DFT results

TiV2W (Immm), -2% biaxial strain in the (100) plane by r²SCAN => mean atomic volume 14.5 Å^3/atom
Al<sub>4</sub>Ga<sub>4</sub>SSe<sub>7</sub> (P3m1, No. 156), +4.5% biaxial strain in the (0001) plane by PET-MAD-S 1.6+D3(BJ) (machine-learned potential) => mean atomic volume 25.6 Å^3/atom
Ag2CdSnTe4 (I-42m), -2% uniaxial strain along [001] by PBEsol => mean atomic volume 32.7 Å^3/atom
C<sub>18</sub>H<sub>12</sub>Br<sub>4</sub> (P-1, No. 2) by r2SCAN+D3(BJ) => mean atomic volume 12.6 Å^3/atom
LuPO4 (I41/a) by r²SCAN => mean atomic volume 10.4 Å^3/atom; vs experiment: LuPO4 (I41/amd): volume = 11.44 Å³/atom (298 K, diffraction)
FNb<sub>2</sub>O<sub>7</sub>Sb (Cmmm, No. 65), -3% biaxial strain in the (001) plane by HSE06 => mean atomic volume 11.2 Å^3/atom
Ge<sub>6</sub>S<sub>2</sub>Se<sub>3</sub>Te (P1, No. 1), -2% biaxial strain in the (001) plane by SevenNet-l3i5 (machine-learned potential) => mean atomic volume 24.0 Å^3/atom
Al<sub>5</sub>C<sub>4</sub>Zr (P3m1, No. 156) by PET-OMAD-S (machine-learned potential) => mean atomic volume 12.5 Å^3/atom
YAuOS (Cmme), -1% biaxial strain in the (001) plane by PET-OMat-S+D3(BJ) (machine-learned potential) => mean atomic volume 17.0 Å^3/atom
HfS<sub>2</sub>Se<sub>2</sub>Sn (P-3m1, No. 164) by rev-vdW-DF2 => mean atomic volume 24.1 Å^3/atom
MgPb2STeSe (No. 8) by r2SCANh => mean atomic volume 27.7 Å^3/atom
Ge<sub>2</sub>NbZr (P-6m2, No. 187), at 5 GPa by MACE-MPA-0 (machine-learned potential) => mean atomic volume 18.5 Å^3/atom